In2AlP2As (I-4m2)
functional: PBEsol
volume per atom: 24.4 Å3/atom

stishovite (silicon dioxide) (P4_2/mnm), under uniaxial strain of -2% in the [110] direction
functional: PBEsol
volume per atom: 7.7 Å3/atom
experimental value: unstrained SiO2 (P42/mnm): volume = 7.75 Å³/atom (diffraction)